Calculated properties

[HSE06 hybrid DFT] Zn2SnSiW2O12 (P-3, #147): calculated smallest direct gap = 3.981 eV
[HISS] Ag2F3 (R-3c, #167), started as R-3 (remark: doubtful: it includes the strain energy of another functional's geometry): total energy with respect to the R-3c structure = -0.020 meV atom⁻¹
[r²SCAN+D3(BJ)] P4S9 (P21/c, #14), -1% uniaxial strain along [100]: a = 8.446 Å, unit cell dimension b = 12.69 Å, unit-cell edge length c = 13.09 Å, mass density = 2.126 g/cm^3, mean nearest-neighbour (NN) spacing = 2.014 Å, minimum first-shell distance around S = 1.911 Å; vs lab value: P4S9 (P21/c): b = 12.637, c = 13.166 Å (X-ray diffraction, on the paper's own axes); unstrained P4S9 (phase not stated): density = 2.08 g/cm³
[PET-MAD-S 1.6 (machine-learned potential)] SnGe4S5 (Immm, #71): heat of formation = -0.21 eV/atom
[r²SCAN+rVV10] FeV2S6 (C2/m, #12), +2% uniaxial strain along [010]: calculated band gap = 0.00 eV
[PBE0] ScGeNO2 (I212121, #24), on the lattice of ScHfNO2: calculated smallest direct gap = 2.611 eV
[PET-OMat-S (machine-learned potential)] MnFeSi2 (Fm-3m, #225): atomic volume = 10.7 Å3/atom
[PET-OMAD-S (machine-learned potential)] InAl2N2As (P3m1, #156) (remark: without LO-TO splitting): highest Γ-point phonon frequency = 748 cm-1
[r2SCAN meta-GGA] Pd2Co8Ni (C2/m, #12): calculated band gap = 0.00 eV
[HSE06+D3] C10H18 (P21/c, #14), at 1 GPa: a = 5.055 Å, unit cell dimension b = 10.09 Å, unit-cell edge length c = 8.975 Å, mass density = 1.195 g/cm^3, mean nearest-neighbour (NN) spacing = 1.094 Å, minimum first-shell distance around H = 1.090 Å; vs lab value: C10H18 (P21/c): a = 5.264 Å (100 K, synchrotron powder X-ray diffraction, on the paper's own axes)
[HSE06 hybrid DFT] FePd4Au (Pmmm, #47), spins 90° spiral: magnetization M = 0.00 Bohr magnetons per atom
[r2SCAN meta-GGA] Co4NiSi5 (P4/m, #83): calculated band gap = 0.00 eV
[HISS] NpI3, nanosheet: maximum local spin moment = 3.846 Bohr magnetons
[rSCAN] YHfTaO6 (P-31c): heat of formation = -3.65 eV/atom
[PET-MAD-S 1.6 (machine-learned potential)] Ba2ZrTiN4 (P4mm, #99): lowest zone-centre optic mode frequency (negative when imaginary) = 97.82 cm-1
[revTPSS] CoAu3C6N6 (P-31m, #162) (remark: doubtful: it includes the strain energy of another functional's geometry): heat of formation = 0.44 eV/atom